First-principles data

Zn5S2Se2Te (#160) by PET-OMat-S (machine-learned potential) => V/N 23.4 Å³ per atom
Cs2CuF6 (Fm-3m), -4.5% biaxial strain in the (001) plane by PBEsol => V/N 18.7 Å³ per atom; vs experimental value: unstrained Cs2CuF6 (Fm-3m): volume 19.41 Å³/atom (diffraction)
GeSiCSn (#8), +1.5% uniaxial strain along [001] by PBE => V/N 19.0 Å³ per atom
NbTa2N3 (#8), +1% biaxial strain in the (001) plane by PBE => V/N 11.1 Å³ per atom